Computed values

compound, symmetry, case, method, result, experiment
orthorhombic tridymite (SiO2), No. 20, "+1.5% strain along the [100] axis, no transverse cell relaxation", HSE06@PBE, calculated minimum direct band gap 7.331 eV, "unstrained SiO2 (P42/mnm): optical gap = 8.75 eV (single crystal, 290 K, optical absorption threshold)"
GeSi5, P3m1, +2.25% biaxial strain in the (0001) plane, PBEsol, out-of-plane strain ε⊥ for the (0001) orientation -0.923 %, -
Cu3CSe, Amm2, +1.6% uniaxial strain along [010], PBE, volume 13.1 Å³/atom, -
WRuIrCo, No. 47, -, MACE-MPA-0 (machine-learned potential), volume 13.6 Å³/atom, -
Hf2Nb3N5, No. 166, -, PET-MAD-S 1.6 (machine-learned potential), volume 11.2 Å³/atom, -
TaNiAgZn, No. 99, at p = 8 GPa, PET-OMat-S (machine-learned potential), volume 14.3 Å³/atom, -
Ti2AlSn, P63/mmc, -, rSCAN, density of states within about 0.2 eV of the Fermi energy 0.829 states/eV per atom, -
ferroelectric LiNbO3, No. 161, -, PBE, harmonic average of the effective mass of holes over crystal directions 2.036 m_e, -